DFT results

| Compound | Symmetry | Method | Average volume per atom [Å3/atom] | lab value |
|---|---|---|---|---|
| CsPu2Br6 | P-31m | r2SCAN+U | 44.8 | - |
| Y6SeS5 | C2/m | r2SCAN | 21.6 | - |
| alpha-ZrSi | Pnma | r2SCAN | 17.7 | volume 17.41 Å³/atom (diffraction) |
| Sr2ZnNpS5 | Cmc2_1 | r2SCAN | 24.1 | - |